Simulation summary

ordered Zr0.5Ti0.5Si2(010) (space group Pmmn), 7.2 Å thick film by r²SCAN => work function 4.45 eV
Hf5Sc(10-10) (space group P-62m), 4.8 Å thick film by r²SCAN => work function 3.39 eV
O4PSb (space group P21/m) by HSE06@PBE => calculated smallest direct gap 5.106 eV
F6LiP (space group R-3), neutral native lithium interstitial, +3% biaxial strain in the (0001) plane of the ordered structure, 32-atom supercell, referenced to the pure elements by PBEsol+D3 => formation energy -0.31 eV
Zn2SSe (space group R3m), neutral Zn vacancy (next to 3 S and 1 Se), 28-atom cell by r²SCAN (remark: doubtful: the moment doesn't fit the electron count, so bands are partly filled on this k-mesh) => net spin moment of the cell 0.591 μB, largest spin moment on one atom 0.097 μB
S3SeWZr (space group P3m1), substitutional iron impurity at the tungsten site, 1 out of 4 by MACE-MPA-0 (machine-learned potential) (remark: doubtful: it includes the strain energy of another functional's geometry) => substitution energy 1.75 eV
nickeline (NiAs) (space group P63/mmc), (11-20) surface, 9.1 Å film by PBE => surface energy 0.88 J/m²
CuIrNiRu(110) (space group Pmm2), 8.7 Å thick film by PW91 (remark: doubtful: it includes the strain energy of another functional's geometry) => surface energy 2.02 J/m²
PbFCl-type BaClF by PBE+D3 => volume 23.7 Å³ per atom; vs measured: volume 23.25 Å³/atom (diffraction)
NaTh3 (space group Pm-3m) by r²SCAN (remark: doubtful) => density of states within about 0.4 eV of the Fermi level 1.331 states/eV per atom
Ti, thin film exposing the (10-10) face, thickness ≈ 11 Å, Ta substituted for the outermost Ti by PBEsol => density of states within about 0.2 eV of the Fermi level 1.294 states/eV per atom
ordered Ge0.2Si0.8(100) (space group C2/m), H-passivated thin film, t = 16.9 Å by MACE-MPA-0 (machine-learned potential) => surface energy relative to the bulk and H2 molecules 0.197 J/m²